Computed values

At the HSE level, IrTe2I (space group Pca21, no. 29) shows a calculated lowest direct bandgap of 1.49 eV.
At the r²SCAN level, LiAsSe2 (space group Cc) shows a calculated lowest direct bandgap of 1.10 eV. As measured, it has a band gap of 1.11 eV (powder).
At the HSE level, LiSb3O8 (space group P2, no. 3) shows a calculated lowest direct bandgap of 3.36 eV, a calculated density of 6.26 g/cm3 and a ΔE vs. competing phases of 19 meV atom⁻¹.
At the HSE level, NaBaH3 (space group Imma, no. 74) shows a calculated lowest direct bandgap of 3.42 eV.
According to GGA-PBE, SrBe2As2 (space group P-3m1) has a calculated lowest direct bandgap of 1.06 eV.
According to HSE, Cu2In2TiS4 (space group P42/mcm) has a calculated lowest direct bandgap of 1.81 eV.
At the HSE level, Hg2WO4 (space group P2/c) shows a calculated lowest direct bandgap of 3.48 eV.
According to GGA-PBE, CeCrTaO6 (space group Cm) has a calculated lowest direct bandgap of 0.16 eV.
At the HSE level, SrBiO2I (space group Cmcm) shows a calculated lowest direct bandgap of 4.29 eV.
At the r2SCAN+U level, KMn2O4 (space group P21, no. 4) shows a calculated lowest direct bandgap of 1.52 eV.
At the r2SCAN+rVV10 level, Rb3W2Br9 (space group R3m, no. 160) shows a calculated lowest direct bandgap of 1.77 eV.
According to r2SCANh, TlYSe2 (space group R-3m, no. 166) has a calculated lowest direct bandgap of 2.89 eV, a calculated density of 6.44 g/cm3 and a ΔE vs. competing phases of -47 meV atom⁻¹. Experiment gives TlYSe2 (monoclinic) a density of 6.34 g/cm³ (X-ray).